Calculated properties

Within DFT-LDA, AlPrO3 in R-3c is found to have a volume of 10.4 Å³/atom. When it is measured, the volume is 10.78 Å³/atom (diffraction).

calcite-type GaBO3 in R-3c was studied in revTPSS, where its lattice constant a equals 4.601 Å and its lattice constant c equals 14.258 Å. Experiment gives it a = 4.566, c = 14.176 Å (single crystal, 100 K, single-crystal X-ray diffraction).

Within r²SCAN, chalcopyrite GaCuS2 is found to have a theoretical band gap of 1.23 eV. Experiment gives it a band gap of 2.4 eV (chalcopyrite, direct).

tetragonal KN3 in I4/mcm was studied in r2SCAN0 (remark: of the electrons alone, at long wavelengths), where its refractive index equals 1.55 and its birefringence equals 0.217. Measurements on it find a size of the birefringence of 0.14 (at 589 nm, approximate value).

Within HSEsol, BiVO8Se2 in P21/c is found to have a volume of 13.4 Å³/atom. Measurements on it find a volume of 13.71 Å³/atom (293 K, diffraction).

Within optB88-vdW, diaspore (AlO2H) is found to have a volume of 7.5 Å³/atom. In experiments on it, the volume is 7.38 Å³/atom (diffraction).

rock-salt KBr in Fm-3m (on the r2SCAN+rVV10 structure) was studied in r2SCAN+rVV10 with independent particles and HSE06's gap, where its electronic permittivity equals 2.59. Measurements on it find an electronic permittivity of 2.35 (squared refractive index extrapolated from visible to infinite wavelength).

marcasite-type FeSe2 in Pnnm was studied in r2SCAN+D4, where its theoretical band gap equals 0.80 eV. In experiments on it, the band gap is 1.0 eV (orthorhombic).